Simulation summary

We ran GGA-PBEsol on a Sb atom occupying a Pb lattice site in rhombohedral PbCdSSe (space group R3m) (on 1 of 7 sublattice sites) and found that its lattice parameter a is 4.077 Å, its lattice constant c is 23.00 Å, its average nearest-neighbor distance at the 3-coordinate dopant site is 2.639 Å and its per-atom volume change ΔV/V0 is -0.622 %.

We ran PBE+D3(BJ) on orthorhombic SbSI (space group Pnma) and found that its lattice parameter a is 8.434 Å, its b-axis length is 4.056 Å and its lattice constant c is 10.11 Å. Experimentally, it has a = 8.49, b = 4.16, c = 10.1 Å (diffraction, on the paper's own axes).

When a La atom occupying a Gd lattice site in zinc-blende GdO (on 1 of 16 sublattice sites) is calculated with GGA-PBEsol, the lattice parameter a is 5.331 Å, the average nearest-neighbor distance at the 4-coordinate dopant site is 2.392 Å and the per-atom volume change ΔV/V0 is 0.979 %.

When Ge3Si2C (space group P3m1) is calculated with GGA-PBEsol, the lattice parameter a is 3.709 Å and the lattice constant c is 9.213 Å.

We ran GGA-PBEsol on hexagonal K2HgAs (space group P63/mmc) and found that its lattice parameter a is 5.180 Å, its lattice constant c is 10.51 Å, its ρ_calc is 4.810 g/cm3, its mean nearest-neighbor separation is 3.224 Å and its shortest nearest-neighbor distance is 2.991 Å.

We ran GGA-PBE on a Cu atom occupying a Ni lattice site (next to 2 Ni, 2 Pt and 6 Si) in orthorhombic PtNiSi2 (space group Pmc21) (doped with 12.5% copper) and found that its lattice parameter a is 3.509 Å, its b-axis length is 11.70 Å, its lattice constant c is 5.429 Å, its average nearest-neighbor distance at the 10-coordinate dopant site is 2.591 Å and its per-atom volume change ΔV/V0 is 0.649 %.

We ran GGA-PBEsol on a Ga atom occupying an Al lattice site (next to 6 Al, 4 Cu and 4 Ru) in orthorhombic RuCu2Al3 (space group Pmma) (on 1 of 12 sublattice sites) and found that its lattice parameter a is 5.751 Å, its b-axis length is 3.020 Å, its lattice constant c is 8.956 Å, its average nearest-neighbor distance at the 14-coordinate dopant site is 2.731 Å and its per-atom volume change ΔV/V0 is 0.130 %.

We ran GGA-PBE on AlGaN2 (space group P3m1) and found that its lattice parameter a is 3.172 Å, its lattice constant c is 5.143 Å, its ρ_calc is 4.623 g/cm3, its mean nearest-neighbor separation is 1.922 Å and its shortest nearest-neighbor distance is 1.908 Å.